Crystal & Space group & System & Theory & Mean atomic volume [A^3/atom] & lab value \\
\hline
CuSn2 & Fm-3m & - & vdW-DF2 & 26.2 & - \\
tetragonal Mo2NbIr & P42/mmc & - & SevenNet-l3i5 (machine-learned potential) & 16.2 & - \\
SrCuSF & P4/nmm & - & MS-B86bl & 17.3 & volume = 16.94 Å³/atom (diffraction) \\
Cu3Au-type VPt3 & - & - & MEAM (force field) & 14.4 & volume = 14.49 Å³/atom (diffraction) \\
trigonal InAl2N3 & P3m1 & - & PBEsol & 12.0 & - \\
orthorhombic Ti3Ru & Immm & - & BEEF-vdW & 15.8 & - \\
monoclinic Ir2SbAsSe2 & P21 & -1.5% [001] uniaxial strain & PET-OMAD-S (machine-learned potential) & 18.5 & - \\
orthorhombic ordered RhCd0.5Hg1.5 & Cmmm & -3% [010] uniaxial strain & r2SCAN & 17.9 & - \\
rhombohedral TlBiS2 & R-3m & at 0.5 gigapascals & SCAN & 26.7 & TlBiS2 (R-3m) at ambient pressure: volume = 26.59 Å³/atom (295 K, diffraction) \\
reidite-type HfSiO4 & - & +2.4% equibiaxial strain in (110) & OFR2 & 9.9 & unstrained HfSiO4 (I41/amd): volume = 10.73 Å³/atom (diffraction) \\
Tl2BiAsTe4 & P2/m & - & LDA & 30.8 & - \\
orthorhombic TaH & Cccm & - & r²SCAN-L & 10.3 & - \\